We ran DFT (PBE) on C14 HfMn2 in P63/mmc and found that its m_spin(Hf) is 0.11 μ_B and its m_spin(Mn) is 1.13 μ_B. We ran r2SCAN0 on NaNO2 in Imm2 and found that its calculated band gap is 5.5 eV. In the lab, it shows an optical gap of 3.22 eV (77 K, optical absorption onset). We ran PBEsol with ACBN0's U's on CrOCl in Pmmn (on the r2SCAN+U+rVV10 structure) and found that its calculated band gap is 1.1 eV. In the lab, it shows a band gap of 2.8 eV. We ran r2SCAN+rVV10 on Ba4Ag3Ge20 in No. 223 and found that its volume per atom is 24 A^3/atom. Measurements on Ba4Ag3Ge20 (Pm-3n) find a volume of 23.59 Å³/atom (diffraction). We ran optB88-vdW on zircon-type ytterbium phosphate and found that its m_spin(Yb) is 0.81 μ_B. We ran DFT (PBEsol) on L21 Ni2TaAl and found that its volume per atom is 13 A^3/atom. We ran PBE+D3 on sodium sulfate-V and found that its static k value is 5. As measured, it has a static permittivity of 7.9 (298 K). When RbPb2Br5 in No. 140 is calculated with BLYP, the E_f is -1.2 eV/atom. We ran optB88-vdW on C40 VSi2 in P6422 and found that its volume per atom is 13 A^3/atom. Experimentally, VSi2 (P6422) has a volume of 12.82 Å³/atom (diffraction). We ran revTPSS on K2NiF4-type strontium orthotitanate and found that its volume per atom is 14 A^3/atom. Measurements on it find a volume of 13.58 Å³/atom (diffraction). When tetragonal barium molybdate is calculated with HSE06+D3 (remark: of the electrons alone, at long wavelengths), the refr. index is 1.81 and the linear birefringence is 0.00741. We ran DD-RSH-CAM with spin-orbit coupling on rhombohedral cesium germanium bromide (geometry optimized at the r²SCAN+rVV10 level) and found that its calculated lowest direct bandgap is 1.98 eV.